DFT results

Formula	Symmetry	System	Method	Remark	Cell volume per atom [Å3/atom]	experiment
tetragonal PbTiO3	P4mm	+0.8% biaxial strain in the (001) plane	GGA-PBE	doubtful: it relaxed to a cell whose proportions differ from the given one's by over 8%	14.1	unstrained PbTiO3 (P4mm): volume 12.66 Å³/atom (90 K, diffraction)